crystal	symmetry	system	theory	remark	result	experimental value
cadmium oxide(110) surface	F-43m	14.6 Å thin film	HSE06	-	calculated smallest direct gap 1.352 eV	bulk CdO (phase not stated): smallest direct gap 2.28 eV (100 K, thermoreflectance)
GeSi2	Cm	point defect V_Si^{×} (site 3 of 8), 36 atoms/cell	PBEsol	doubtful: the moment doesn't fit the electron count, so bands are partly filled on this k-mesh	calculated gap between filled and empty levels 0.000 eV	-
IrRb2F6	P-3m1	point defect V_F^{×}, 27-atom supercell, referenced to the pure elements	SevenNet-l3i5 (machine-learned potential)	-	formation energy 3.57 eV	-
BiBaNa(10-10) surface	P-62m	14.8 Å thin film	PBE+D3(BJ)	-	ionization potential 2.66 eV	-
paraelectric SbSI	Pnma	Te substituting for I, 1 in 8	HSE06@PBE	-	calculated widest gap near the Fermi level 1.161 eV; calculated gap between filled and empty levels 0.485 eV; net spin moment of the cell 1 μB; largest spin moment on one atom 0.295 μB	undoped SbSI (paraelectric orthorhombic Pnma): band gap 1.89 eV (single crystal, 300 K, optical absorption spectroscopy)
MgCdZn2O4	Amm2	(010) surface, 7.9 Å film	PBEsol	-	ionization potential 5.61 eV	-
ordered Sb2Se1.5S1.5	C2/m	-	r²SCAN+D4	doubtful: it includes the strain energy of another functional's geometry	formation energy -0.27 eV/atom	-
ilmenite-type MgGeO3	R-3	-	r²SCAN	doubtful: it includes the strain energy of another functional's geometry	formation energy -2.39 eV/atom	MgGeO3 (phase not stated): formation enthalpy -1208.3 kJ/mol (298 K)